First-principles data

Calculations on YScAlN₃ [Imm2] (P = 8 GPa) with MACE-MPA-0+D3(BJ) (machine-learned potential) yield a volume of 11.0 Å³ per atom.
With SevenNet-0 (machine-learned potential), we obtain for YIn7N8 [Cmmm] a volume of 13.3 Å³ per atom.
Calculations on L11 PtCu [R-3m] (+2% biaxial strain in the (0001) plane) with PET-MAD-S 1.6 (machine-learned potential) yield a volume of 13.9 Å³ per atom.
Calculations on Ga₄Al₄N₇P [Cm] with PBEsol yield a volume of 11.9 Å³ per atom.
With PET-OMat-S (machine-learned potential), we obtain for SiNiGe [P6₃/mmc] a volume of 14.3 Å³ per atom.
With EDIP (force field), we obtain for 21R-carborundum [R3m] (uniaxially strained by +1.5% along [0001]) a volume of 10.5 Å³ per atom. As measured, unstrained SiC (P3m1) has a volume of 10.34 Å³/atom (diffraction).
Calculations on LiLu4ScS8 [F-43m] with optB88-vdW yield a volume of 23.7 Å³ per atom.
With GFN1-xTB (tight binding), we obtain for Mo₂S₃Se [P3m1] (uniaxially strained by -1% along [11̄00]) (remark: doubtful: it relaxed to a cell whose proportions differ from the given one's by over 8%) a volume of 18.3 Å³ per atom.
With r2SCAN, we obtain for stannite Cu2ZnSiTe4 [I-42m] a volume of 26.6 Å³ per atom.
Calculations on Ti₄Si₃Ge [P2/m] with PBEsol yield a volume of 14.6 Å³ per atom.
With PBEsol, we obtain for Na₂TiCrO₆ [P4/mmm] a volume of 10.6 Å³ per atom.
Calculations on argentic oxide (AgO) [P2₁/c] (biaxial ε∥ = +1.6%, (001) plane) with PBE yield a volume of 14.6 Å³ per atom. Experiment gives unstrained AgO (P21/c) a volume of 13.25 Å³/atom (diffraction).
With EAM (force field), we obtain for TiCo₂Al₂ [I4/mmm] a volume of 14.4 Å³ per atom.
With rev-vdW-DF2, we obtain for Cd₂Bi₂Te₅ [P3̄m1] a volume of 33.8 Å³ per atom.
With r2SCAN, we obtain for Ba₂TiSnO₆ [P4/mmm] (biaxial ε∥ = +2%, (001) plane) a volume of 13.8 Å³ per atom.
With MACE-MPA-0 (machine-learned potential), we obtain for PdNi₂ [Immm] (uniaxially strained by +1.5% along [001]) a volume of 12.6 Å³ per atom.
Calculations on magnesium monoxide (MgO) [P4₂/mnm] with PBEsol yield a volume of 12.4 Å³ per atom. In the lab, MgO (Fm-3m) shows a volume of 9.34 Å³/atom (diffraction).
Calculations on Mg₆WSeO₁₂ [R3̄] with r2SCAN yield a volume of 10.5 Å³ per atom.
Calculations on Hf₂TiRuN₄ [Pmmm] (P = 6 GPa) with LDA yield a volume of 10.2 Å³ per atom.
With PBE, we obtain for Hf₃Zr₃N₄O₆ [Cm] (uniaxially strained by +3% along [010]) a volume of 14.4 Å³ per atom.
With PBEsol, we obtain for Ag2TaNbO6 [P4/m] a volume of 12.0 Å³ per atom.
With AM05, we obtain for V6OsGe [Pm-3] a volume of 13.1 Å³ per atom.
Calculations on In2PAs [P3m1] (P3m1 order with 17% unlike pairs) with PBEsol yield a volume of 26.7 Å³ per atom.
With SevenNet-l3i5 (machine-learned potential), we obtain for Mg2HfZrSi2 [P-3m1] a volume of 18.2 Å³ per atom.
Calculations on GeSi₄C₄Sn [P3m1] (biaxial ε∥ = -0.8%, (112̄0) plane) with GFN1-xTB (tight binding) yield a volume of 13.3 Å³ per atom.
Calculations on Sn₄As [I4/mmm] with MACE-MPA-0 (machine-learned potential) yield a volume of 25.8 Å³ per atom.
With PBEsol, we obtain for Hg2STe [P-4m2] a volume of 29.9 Å³ per atom.
With LDA, we obtain for InGa₂Al₃As₆ [Pm] a volume of 23.3 Å³ per atom.
Calculations on Li₅HfP₃ [C2/c] with CHGNet 0.3.0+D3(BJ) (machine-learned potential) yield a volume of 16.6 Å³ per atom.
Calculations on Ge₁₅Si [P3m1] (biaxial ε∥ = -2.4%, (0001) plane) with PET-OMAD-S (machine-learned potential) yield a volume of 21.8 Å³ per atom.
Calculations on PbCd₄Te₅ [C2/m] with SevenNet-l3i5 (machine-learned potential) yield a volume of 30.0 Å³ per atom.
Calculations on InAlN₂ [Pmn2₁] with RPBE+D3 yield a volume of 13.0 Å³ per atom.